Formula & Symmetry & System & Functional & Remark & Result & expt. \\
\hline
Li4CaBi2 & R-3m, rhombohedral & - & PBEsol & without LO-TO splitting & highest-frequency Γ mode without LO–TO splitting 380 cm^-1 & - \\
HfTiMnAu & P4mm, tetragonal & - & r²SCAN+rVV10 & - & electronic DOS in a window of about ±0.2 eV centered on the Fermi energy 0.747 states/eV per atom; mean Fermi velocity ⟨vF⟩ 3.470 10⁵ m/s & - \\
Mn2Ru4Al3In3 & I4/mmm, tetragonal & - & LDA+SOC & - & magnetization M 0.53 μB per atom & - \\
Mg3GeC2N6 & C2/m & - & optB88-vdW & doubtful: it includes the strain energy of another functional's geometry & E_f -0.59 eV/atom & - \\
Al2PAs & P21/m, monoclinic & - & PET-OMAD-S (machine-learned potential) & - & E_f -0.23 eV/atom & - \\
Ba2OsBiO6 & R-3, rhombohedral & at p = 3 GPa & HSE06 & not the ground state & lattice parameter a 5.987 Å; unit-cell parameter c 14.46 Å; mass density 8.546 g cm⁻³; mean NN distance 2.144 Å; smallest first-neighbour distance of bismuth 2.293 Å; d_max from Bi to its first coordination shell 2.293 Å & - \\
La2Ag2O5 & C2/m & - & PBEsol & without LO-TO splitting & highest-frequency Γ mode without LO–TO splitting 566 cm^-1 & - \\
AgPtNiZn & I-4m2, tetragonal & in the unit cell of MgPtNiZn & HSE12 & - & electronic DOS in a window of about ±0.2 eV centered on the Fermi energy 0.224 states/eV per atom; spin polarization near the Fermi level -3.92 %; maximum local spin moment 0.959 μ_B & - \\
LiBaBi & P63/mmc, hexagonal & - & PBEsol & - & reciprocal of the direction-averaged inverse hole effective mass 0.112 m0; Hill shear modulus 23.01 GPa; E_Hill 54.90 GPa; C11 66.70 GPa; C12 12.06 GPa & - \\
Fe2P-type Pd2Ge & - & [0001], [11-20] shear strain component = +1.8% & r²SCAN & - & electronic DOS in a window of about ±0.2 eV centered on the Fermi energy 0.238 states/eV per atom; energy relative to the unstrained structure 1.250 meV/atom; shear stress σs 1.472 GPa & - \\
CuCNTe & P63mc & - & PBEsol & - & V/N 23.0 Å3/atom & - \\
V4SiSnC2 & P-6m2, hexagonal & in the unit cell of V4GaSnC2 & r²SCAN & - & lowest optical-branch frequency at the BZ center (negative for an imaginary mode) 79.65 cm^-1 & - \\
Fr2AuCl5 & P4/mmm, tetragonal & - & PBEsol & - & C33 31.13 GPa; C44 7.13 GPa; Poisson's ratio (Voigt–Reuss–Hill average) 0.259; longitudinal sound speed in the polycrystalline material 2.054 km s⁻¹; transverse acoustic velocity vT in polycrystalline form 1.171 km s⁻¹; elastic-constant Debye temperature TD 119.9 K & - \\
Mg4RhPd2Au & R-3m, rhombohedral & [0001] axis strained uniaxially by -1% & PET-MAD-S 1.6 (machine-learned potential) & without LO-TO splitting & highest-frequency Γ mode without LO–TO splitting 306 cm^-1 & - \\
Ca2AgZn3 & R-3m, rhombohedral & - & PBEsol & - & V/N 19.6 Å3/atom & - \\
zinc metavanadate (ZnV2O6) & Amm2, orthorhombic & under biaxial strain of +2% in the (001) plane & MACE-MPA-0 (machine-learned potential) & - & V/N 16.3 Å3/atom & unstrained ZnV2O6 (C2): volume = 11.07 Å³/atom (diffraction) \\
TaCuSi2 & P4/nmm, tetragonal & - & PBEsol & - & calculated Eg 0.00 eV & - \\
Ta6NiPt & Pm-3, cubic & - & BEEF-vdW & - & bulk elastic modulus 213 GPa & - \\
MgCdPt2In2 & P-4m2, tetragonal & - & r²SCAN & - & mass density 9.780 g cm⁻³; mean NN distance 2.746 Å; mean separation ⟨d⟩ between magnesium and its 4 closest neighbors 2.731 Å; mean separation ⟨d⟩ between cadmium and its 4 closest neighbors 2.775 Å & - \\
Ga5AlP2As4 & R3, rhombohedral & - & GFN1-xTB (tight binding) & - & V/N 23.1 Å3/atom & - \\
K4Na2PAs & P-6m2 & - & HISS & - & electron band mass 0.18 m0 & - \\
In2Al2N3As & Cmm2 & at 3 GPa & LDA & - & V/N 14.7 Å3/atom & - \\
Cs2SiH6 & Fm-3m, cubic & - & LDA & - & static k value 6.1 & - \\
B2 RhMn & - & - & HSE12s & doubtful; without LO-TO splitting & highest-frequency Γ mode without LO–TO splitting 219 cm^-1 & - \\
ZrNi3Si2 & P6/mmm, hexagonal & - & PET-OMat-S (machine-learned potential) & - & bulk elastic modulus 182 GPa & - \\
AgPtCu4 & F-43m, cubic & - & TPSS & - & E_f 0.01 eV/atom & - \\
VWCr2 & Fm-3m, cubic & - & r²SCAN & - & lattice parameter a 5.915 Å; mass density 10.87 g cm⁻³; mean NN distance 2.561 Å & - \\
BP & P-6m2 & - & HSE06 & doubtful: it includes the strain energy of another functional's geometry & E_f 1.00 eV/atom & BP (cubic, F-43m): formation enthalpy = -29 kcal/mol (295 K, from violet phosphorus) \\
PtIr2 & P-3m1, trigonal & - & PBEsol & doubtful & phonon resistivity ρph perpendicular to c at T = 300 K 6.836 micro-ohm cm & - \\
YAuSe2 & R-3m, rhombohedral & in the unit cell of YAuS2 & EV93 & - & calculated Eg 1.64 eV & - \\
Y6CoO12 & R-3 & - & SevenNet-l3i5 (machine-learned potential) & - & V/N 13.6 Å3/atom & - \\
wurtzite zinc monoxide & P63mc, hexagonal & [1-100] axis strained uniaxially by -1% & PET-OMAD-S+D3(BJ) (machine-learned potential) & without LO-TO splitting & highest-frequency Γ mode without LO–TO splitting 541 cm^-1 & unstrained ZnO (P63mc): highest zone-centre phonon = 551.7 cm⁻¹ (single crystal, 10 K, inelastic neutron scattering) \\